crystal  symmetry  case  theory  volume [A^3/atom]  expt.
hexagonal Lu2O3  -  (0001) plane strained biaxially by +1.5%  DFT-PBEsol  12.7  unstrained Lu2O3 (I213): volume = 13.94 Å³/atom (diffraction)
cubic perovskite CsCaCl3  Pm-3m  (110) plane strained biaxially by +3%  DFT-PBEsol  31.9  -